Simulation summary

r2SCAN run on GeC in P3m1, -1.5% biaxial strain in the (0001) plane (remark: without LO-TO splitting) finished: highest-frequency Γ mode without LO–TO splitting = 798 1/cm
PBEsol run on TiRuCN in R3m (remark: without LO-TO splitting) finished: highest-frequency Γ mode without LO–TO splitting = 634 1/cm
PET-OMAD-S+D3(BJ) (machine-learned potential) run on CuAu-ordered In₀.₅Ga₀.₅Sb in P4̄m2, #115, under biaxial strain of -1% in the (001) plane (remark: without LO-TO splitting) finished: highest-frequency Γ mode without LO–TO splitting = 213 1/cm
LDA run on 1T-hafnium(IV) selenide, under biaxial strain of -3% in the (0001) plane (remark: without LO-TO splitting) finished: highest-frequency Γ mode without LO–TO splitting = 232 1/cm
PET-OMat-S (machine-learned potential) run on HfVSe4 in Cmmm (remark: without LO-TO splitting) finished: highest-frequency Γ mode without LO–TO splitting = 267 1/cm
MACE-MPA-0+D3(BJ) (machine-learned potential) run on Ba₂SrTi₃O₉ in Pm, #6 (remark: without LO-TO splitting) finished: highest-frequency Γ mode without LO–TO splitting = 804 1/cm
PET-MAD-S 1.6+D3(BJ) (machine-learned potential) run on As2S3 in R-3m (remark: without LO-TO splitting) finished: highest-frequency Γ mode without LO–TO splitting = 340 1/cm
PET-OMAD-S (machine-learned potential) run on Ta₂O₅ (ditantalum pentoxide) in Cmmm, #65, ε_[010] = +2%, uniaxial (remark: without LO-TO splitting) finished: highest-frequency Γ mode without LO–TO splitting = 797 1/cm
PBE run on ordered Zr₀.₅Ti₀.₅Si in Pmm2, #25 (remark: without LO-TO splitting) finished: highest-frequency Γ mode without LO–TO splitting = 367 1/cm
PET-OMat-S (machine-learned potential) run on WNb in Pm-3m (remark: without LO-TO splitting) finished: highest-frequency Γ mode without LO–TO splitting = 229 1/cm
LDA run on TiS2 in P-3m1, +1.5% biaxial strain in the (0001) plane, other dimensions held (remark: without LO-TO splitting) finished: highest-frequency Γ mode without LO–TO splitting = 369 1/cm
MACE-MPA-0 (machine-learned potential) run on Hg₆SSe₄Te in P3m1, #156 (remark: without LO-TO splitting) finished: highest-frequency Γ mode without LO–TO splitting = 221 1/cm
MACE-MPA-0+D3(BJ) (machine-learned potential) run on ordered Mg₀.₅Cd₀.₅SnO₂ in Pm, #6 (remark: without LO-TO splitting) finished: highest-frequency Γ mode without LO–TO splitting = 564 1/cm
LDA run on Al₃As₂Sb in I4̄m2, #119 (remark: without LO-TO splitting) finished: highest-frequency Γ mode without LO–TO splitting = 375 1/cm
r2SCAN run on zinc blende Si₀.₅Ge₀.₅ in F4̄3m, #216 (remark: without LO-TO splitting) finished: highest-frequency Γ mode without LO–TO splitting = 415 1/cm [expt.: Si0.5Ge0.5 (diamond-type random alloy, Fd-3m): highest zone-centre phonon 490 cm⁻¹ (film, 300 K, Raman scattering)]
GFN1-xTB (tight binding) run on In2PAs in P-4m2, +1% biaxial strain in the (100) plane (remark: without LO-TO splitting) finished: highest-frequency Γ mode without LO–TO splitting = 322 1/cm
GFN1-xTB (tight binding) run on SnSi3 in P21/m (remark: without LO-TO splitting) finished: highest-frequency Γ mode without LO–TO splitting = 479 1/cm
PET-OMat-S (machine-learned potential) run on ZrTa₃C₄ in Pmmm, #47 (remark: without LO-TO splitting) finished: highest-frequency Γ mode without LO–TO splitting = 655 1/cm
PBEsol run on TiTaMo₂ in P4/mmm, #123 (remark: without LO-TO splitting) finished: highest-frequency Γ mode without LO–TO splitting = 284 1/cm
GFN1-xTB (tight binding) run on PtS₂ (platinum disulphide) in P3̄m1, #164 (remark: without LO-TO splitting) finished: highest-frequency Γ mode without LO–TO splitting = 257 1/cm [expt.: PtS2 (P-3m1): highest zone-centre phonon 343 cm⁻¹ (film, Raman)]
Stillinger-Weber (force field) run on ordered ZnS₀.₅Te₀.₅ in P3m1, #156, at 1.5 GPa (remark: without LO-TO splitting) finished: highest-frequency Γ mode without LO–TO splitting = 426 1/cm
PBE run on ordered Cd₀.₇₅Zn₀.₂₅Se₀.₅Te₀.₅ in P3m1, #156, ε_[0001] = -1.5%, uniaxial (remark: without LO-TO splitting) finished: highest-frequency Γ mode without LO–TO splitting = 207 1/cm
PBEsol run on alpha-titanium in P6₃/mmc, #194, under biaxial strain of +0.5% in the (0001) plane (remark: without LO-TO splitting) finished: highest-frequency Γ mode without LO–TO splitting = 197 1/cm
r2SCAN run on Co4SiGe3 in R3 (remark: without LO-TO splitting) finished: highest-frequency Γ mode without LO–TO splitting = 395 1/cm